Within HSE06, BaAlSiH [P-3m1] is found to have a calculated direct band gap of 0.48 eV.
PdHgSe2 [No. 12] was studied in HSE06, where its calculated direct band gap equals 1.84 eV.
InTlF4 [No. 51] was studied in HSE06, where its calculated direct band gap equals 5.05 eV, its volumetric mass density equals 6.37 g/cc and its E_hull (compound itself excluded from the hull) equals 39 meV atom⁻¹.
Na4ICl3 [No. 194] was studied in PBE, where its calculated direct band gap equals 4.24 eV.
Within r²SCAN+U, Cr2RbF6 [No. 74] is found to have a calculated direct band gap of 0.80 eV.
Within HSE06, BiSrKF6 [No. 143] is found to have a calculated direct band gap of 7.10 eV, a volumetric mass density of 5.39 g/cc and an E_hull (compound itself excluded from the hull) of 5 meV atom⁻¹.
Mo2ScCsO8 [No. 164] (nonmagnetic calculation) was studied in r2SCAN, where its calculated direct band gap equals 4.13 eV.
InO2H [No. 31] was studied in PBE, where its calculated direct band gap equals 1.76 eV. Experiment gives it an optical gap of 3.7 eV (at an unstated temperature, by diffuse reflectance, on a powder).
Within HSE06, RbBF4 [No. 141] is found to have a calculated direct band gap of 10.22 eV.
Tl3MnCl5 [P63/mcm] was studied in r²SCAN+U, where its calculated direct band gap equals 2.90 eV.
Sr2PO3F3 [No. 2] was studied in HSE06, where its calculated direct band gap equals 7.42 eV.
Within r²SCAN+U, CrLi2O3 [No. 160] is found to have a calculated direct band gap of 2.98 eV.